DFT results

Hf₂N₂O in I4/mmm (at 4.5 GPa) was studied in PET-OMAD-S (machine-learned potential), where its volume per atom equals 16.6 Å3/atom.
ordered ZnS₀.₆Se₀.₄ in R3m was studied in PBE, where its volume per atom equals 21.4 Å3/atom.
Within PBE, InGa₂AlSe₆ in Cm is found to have a volume per atom of 26.0 Å3/atom.
SiO₂ in I4₁/amd (-2.4% uniaxial strain along [100]) was studied in PBEsol, where its volume per atom equals 8.5 Å3/atom. As measured, unstrained SiO2 (P3121) has a volume of 12.56 Å³/atom (diffraction).
Within PBEsol, Cd₂HgS₂Se in Imm2 is found to have a volume per atom of 26.1 Å3/atom.
CsNiCl3-type CsCdBr₃ (-1% uniaxial strain along [11-20]) was studied in PBE+D3(BJ), where its volume per atom equals 33.9 Å3/atom. Experimentally, unstrained CsCdBr3 (P63mc) has a volume of 34.87 Å³/atom (293 K, diffraction).
FeSb in P63/mmc (spins alternating (0001) planes) was studied in PBE, where its volume per atom equals 17.1 Å3/atom.
BaSr₂Sn₃O₉ in P4/mmm (+0.8% biaxial strain in the (001) plane) was studied in PET-OMAD-S+D3(BJ) (machine-learned potential), where its volume per atom equals 13.5 Å3/atom.
LaNi2Ge2 in I4/mmm was studied in PET-OMat-S (machine-learned potential), where its volume per atom equals 17.5 Å3/atom.
Within rSCAN, Ge3Si in P3m1 is found to have a volume per atom of 22.1 Å3/atom.
Within MACE-MPA-0+D3(BJ) (machine-learned potential), AlLuO₃ in C2/m is found to have a volume per atom of 12.7 Å3/atom.
Within PBEsol, cubic SrVO₃ is found to have a volume per atom of 11.1 Å3/atom. When it is measured, the volume is 11.32 Å³/atom (diffraction).
Within rigid-ion Morse (force field), ordered Sn₀.₅Si₀.₅O₂ in Cmmm (-0.5% biaxial strain in the (001) plane) is found to have a volume per atom of 10.0 Å3/atom.
Ga₃AlAs₂Bi₂ in Pm was studied in PET-MAD-S 1.6 (machine-learned potential), where its volume per atom equals 27.3 Å3/atom.
Within GFN1-xTB (tight binding), hcp Ag is found to have a volume per atom of 18.9 Å3/atom. When it is measured, the volume is 17.81 Å³/atom (diffraction).
Within LDA, Si7C4Ge3 in Imm2 is found to have a volume per atom of 13.5 Å3/atom.
Within LDA, Ca₃MgO₄ in P4/mmm is found to have a volume per atom of 12.4 Å3/atom.
Pb₂BiTaO₆ in Amm2 (-1.5% biaxial strain in the (001) plane) was studied in PBEsol, where its volume per atom equals 16.6 Å3/atom.
CdZnSSe in Cm (-1.5% biaxial strain in the (010) plane) was studied in PET-MAD-S 1.6+D3(BJ) (machine-learned potential), where its volume per atom equals 23.2 Å3/atom.
Within PBEsol, BaFCl in P4/nmm is found to have a volume per atom of 22.5 Å3/atom. In the lab, BaFCl (P4/nmm) shows a volume of 23.25 Å³/atom (diffraction).
Within PBEsol, BAlP₂ in P3m1 is found to have a volume per atom of 15.8 Å3/atom.
Within PET-OMAD-S (machine-learned potential), NbSi₇C₈ in P3m1 is found to have a volume per atom of 10.8 Å3/atom.
Within PBEsol, ZrTeS₅ in Amm2 is found to have a volume per atom of 29.2 Å3/atom.
Fe₄Co₃Pt in Cmmm was studied in PBE, where its volume per atom equals 12.2 Å3/atom.